Calculated properties

We ran PBE on PbCaRu2O6 [I-42m] (-3% uniaxial strain along [100], other dimensions held) and found that its density of states within about 0.2 eV of the Fermi energy is 0.548 states/eV per atom, its spin polarization ratio near the Fermi energy is -37.71 %, its highest spin magnetic moment among all atomic sites is 0.891 μ_B, its strain energy per atom is 8.647 meV/atom and its axial stress under uniaxial loading (tensile positive) is -7.511 GPa. We ran PBE on OsPBi [Pmn21] (remark: doubtful) and found that its density of states within about 0.2 eV of the Fermi energy is 0.147 states/eV per atom. When bcc elemental rubidium (+1% [001] uniaxial strain) is calculated with r²SCAN+D3(BJ), the density of states within about 0.2 eV of the Fermi energy is 0.820 states/eV per atom, the average Fermi velocity is 8.158 10⁵ m/s, the strain energy per atom is -0.057 meV/atom and the axial stress under uniaxial loading (tensile positive) is -0.015 GPa. We ran LDA on intermetallic CaMnBi2 [P4/nmm] and found that its density of states within about 0.2 eV of the Fermi energy is 0.298 states/eV per atom and its highest spin magnetic moment among all atomic sites is 4.124 μ_B. Experiment gives it an ordered moment of 3.73 μB (for Mn, at 10 K, by neutron diffraction, on a powder). When carborundum [P63/mmc] is calculated with r2SCAN, the density of states within about 0.2 eV of the Fermi energy is 0.076 states/eV per atom and the energy per atom referenced to the P63mc structure is 860.8 meV/atom. We ran r²SCAN+SOC on ZnAu2Sb2 (zinc gold antimonide) [I4/mmm] and found that its density of states within about 0.2 eV of the Fermi energy is 0.502 states/eV per atom. When a sheet of SrHfTe6 (+1% biaxial strain in its plane) is calculated with BLYP, the density of states within about 0.2 eV of the Fermi energy is 0.509 states/eV per atom, the strain energy per atom is 2.148 meV/atom and the average in-plane stress (tensile positive) is 1.359 N/m. When Cu3NbS2Te2 [Cmm2] is calculated with r²SCAN+rVV10 (remark: doubtful), the density of states within about 0.2 eV of the Fermi energy is 0.065 states/eV per atom. We ran vdW-DF-cx on intermetallic IrRh [P4/mmm] ((001) plane strained biaxially by -2.25%, remaining dimensions unchanged) and found that its density of states within about 0.2 eV of the Fermi energy is 1.030 states/eV per atom, its average Fermi velocity is 6.524 10⁵ m/s, its strain energy per atom is 38.66 meV/atom and its average in-plane stress (tensile positive) is -20.91 GPa. When CoAgSi2 (cobalt silver silicide) [Pmc21] ((100) biaxial strain, ε = -2%) is calculated with revPBE, the density of states within about 0.2 eV of the Fermi energy is 0.355 states/eV per atom. We ran PBEsol on intermetallic LaLi2In [Fm-3m] (at 0.5 GPa) and found that its density of states within about 0.2 eV of the Fermi energy is 0.271 states/eV per atom and its average Fermi velocity is 3.741 10⁵ m/s. When Ag3Al [Fm-3m] is calculated with r2SCAN, the density of states within about 0.2 eV of the Fermi energy is 0.253 states/eV per atom, the average Fermi velocity is 14.04 10⁵ m/s, the Hill shear modulus is 17.15 GPa, the VRH Young's modulus is 48.90 GPa, the elastic stiffness constant C11 is 110.3 GPa and the elastic stiffness constant C12 is 109.0 GPa. When Sr2ZrNbO6 [P4/mmm] is calculated with optB88-vdW, the density of states within about 0.2 eV of the Fermi energy is 0.215 states/eV per atom. We ran PBEsol on Ta2MoOs [Fm-3m] (+1.5% biaxial strain in the (001) plane) and found that its density of states within about 0.2 eV of the Fermi energy is 0.282 states/eV per atom, its average Fermi velocity is 5.077 10⁵ m/s, its strain energy per atom is 12.60 meV/atom and its average in-plane stress (tensile positive) is 8.281 GPa. We ran PBE on TiS [P63/mmc] (+0.75% biaxial strain in the (0001) plane) and found that its density of states within about 0.2 eV of the Fermi energy is 0.673 states/eV per atom, its average Fermi velocity is 2.634 10⁵ m/s, its strain energy per atom is 1.314 meV/atom and its average in-plane stress (tensile positive) is 1.638 GPa. We ran r2SCAN on ordered Ta0.5Nb0.5 [Cmmm] (shear strain of +0.75% between the [010] and [001] directions) and found that its density of states within about 0.2 eV of the Fermi energy is 1.343 states/eV per atom, its average Fermi velocity is 5.541 10⁵ m/s, its strain energy per atom is 0.181 meV/atom and its shear stress is 0.450 GPa.